r2SCAN predicts that Rb3Er(PO4)2 [P-3m1] has a ρ_calc of 4.53 g/cm³ and an energy above the convex hull of competing phases of -35 meV atom⁻¹.
PBE predicts that LaCo2Cu3 [P6/mmm] has a magnetic moment per atom of 0.3 Bohr magnetons per atom.
r2SCAN+rVV10 predicts that Ba2EuSbO6 [I4/m] has a ρ_calc of 7.02 g/cm³, an energy above the convex hull of competing phases of -110 meV atom⁻¹ and an E_coh of 5.50 eV/atom. In the lab, Ba2EuSbO6 (Fm-3m) shows a density of 6.996 g/cm³.
r2SCAN gives Th3P4 [I-43d] an incompressibility of 111 GPa. When it is measured, the bulk modulus is 126 GPa.
PBEsol+DMFT at 600 K with a fixed double counting, paramagnetic gives MgNi2P [Pnma] a paramagnetic DMFT band gap of 0.0 eV, a mass enhancement m*/m from DFT+DMFT of 1.2, a γ per formula unit (DMFT) of 4.4 mJ/(mol K²), a largest single-axis instantaneous local moment from dynamical mean-field theory of 0.93 μB and a largest long-lived local moment along one axis in paramagnetic DMFT of 0.0 μB.
r2SCAN+rVV10 with independent particles and HSE06's gap, at long wavelengths gives HfSnSeS2 [Pnma] (gap: HSE06, wavelength: 589, thickness: 500) a n(0) (IPA) of 2.96 and a long-wavelength birefringence in the independent-particle approximation of 0.120.
r2SCAN+rVV10 predicts that CsCrCl3 [Pbcn] has a largest atom-resolved magnetic moment of 3.38 μB, a saturation magnetisation μ_0M_s of 0.00 T and an energy of the lowest non-ferromagnetic order relative to the ferromagnetic state of -54 meV per magnetic atom. In the lab, CsCrCl3 (phase not stated) shows an ordered moment of 3.2 μB (for Cr, neutron diffraction).
r2SCAN predicts that Sr2NbMoO6 [I4/m] has a ρ_calc of 5.89 g/cm³ and an E_coh of 6.19 eV/atom.
DD-r2SCANH with spin-orbit coupling gives CsCl5 [I4/mmm] a smallest vertical gap relative to the band gap Eg, both from DD-r2SCANH of 0.00 eV.
r2SCAN+U predicts that NiMnVO5 [C2/c] has a magnetic moment per atom of 0.2 Bohr magnetons per atom.
r2SCAN linear response, mean field gives Co2O(PO4) [C2/c] (transition: Néel) a linear-response MFA antiferromagnetic transition temperature T_N of 785 K.
r2SCAN predicts that GeN2H2 [Fdd2] has a formation energy per atom of -0.3 eV/atom.
HSE06 predicts that KBBF (KBe2(BO3)F2) has a computed smallest direct gap of 7.86 eV, a ρ_calc of 2.35 g/cm³ and an energy above the convex hull of competing phases of -34 meV atom⁻¹. Measurements on KBe2(BO3)F2 (R32) find an optical gap of 8.43 eV (UV absorption edge) and a density of 2.4 g/cm³ (single crystal).
r2SCAN+U predicts that Fe3(PO4)2 [P2_1/c] has a V/N of 13 Å^3/atom. In the lab, it shows a volume of 11.48 Å³/atom (10 K, diffraction).
PBE predicts that Tm4Ag9In3 [Pm-3m] has a modulus of elasticity in shear of 19.1 GPa and a Young's modulus of elasticity of 53 GPa.
HSEsol gives LiSrP [P6_3/mmc] a computed Eg of 1.9 eV.
r2SCAN+D4 gives CdMoTeO6 [P-421m] a ρ_calc of 5.69 g/cm³ and an energy above the convex hull of competing phases of 1 meV atom⁻¹. When it is measured, the density is 5.682 g/cm³ (tetragonal, calculated from X-ray cell).
r2SCAN gives Tm5CuHg2 [I4/mcm] (remark: 4f moments left out) a largest atom-resolved magnetic moment of 0.09 μB, a saturation magnetisation μ_0M_s of 0.08 T, a Fermi-level spin polarization magnitude of 11 % and an energy of the lowest non-ferromagnetic order relative to the ferromagnetic state of 5 meV per magnetic atom.
HSE06 gives CsCuF3 [C2/c] a formation energy per atom of -2.3 eV/atom.
r2SCAN predicts that Na3Co(BO3)2 [P-1] has a largest atom-resolved magnetic moment of 2.92 μB, a saturation magnetisation μ_0M_s of 0.00 T and an energy of the lowest non-ferromagnetic order relative to the ferromagnetic state of -25 meV per magnetic atom.
r2SCAN predicts that ordered Na0.5Li0.5TaS2 [Pnnm] has a formation energy per atom of -1.4 eV/atom.
r2SCAN+U gives Cs2Ba2V3F12 [P-3m1] a formation energy per atom of -3.4 eV/atom.
rev-vdW-DF2 predicts that beta-Ga2Se3 [Cc] has a ρ_calc of 4.98 g/cm³ and an energy above the convex hull of competing phases of -21 meV atom⁻¹.
r2SCAN+rVV10 gives CsNaBiSb [P2_12_12_1] an incompressibility of 14 GPa.
rev-vdW-DF2 gives TlZnCl4 [P-3] a formation energy per atom of -1.1 eV/atom.
r2SCANh predicts that Ba2ZrS4 [I4/mmm] has a computed smallest direct gap of 1.62 eV, a ρ_calc of 4.19 g/cm³ and an energy above the convex hull of competing phases of -9 meV atom⁻¹.
r2SCAN+U predicts that FeTiF6 [P-1] has a largest atom-resolved magnetic moment of 3.48 μB, a saturation magnetisation μ_0M_s of 0.00 T and an energy of the lowest non-ferromagnetic order relative to the ferromagnetic state of 0.0 meV per magnetic atom.
HSE06 gives CaY2ThTe6 [C2/m] a computed smallest direct gap of 2.22 eV.
r2SCAN+rVV10 predicts that nitronium nitrate (N2O5) [P63/mmc] has a modulus of elasticity in shear of 11 GPa and a Young's modulus of elasticity of 30 GPa.
r2SCAN gives Y4Cu5Ge3 [P-6m2] a formation energy per atom of -0.6 eV/atom.
r2SCAN+U gives Fe2GaO4 [Imma] a maximum spin polarization of the current over all directions of 0.0 %, a maximal altermagnetic spin-splitting energy of 0.00 eV, an average AM spin splitting of 0.000 eV and an energy of the lowest non-altermagnetic order relative to the lowest altermagnetic order of -10.5 meV per magnetic atom.
r2SCAN predicts that Y2MnCo3 [Pmna] has a V/N of 16 Å^3/atom.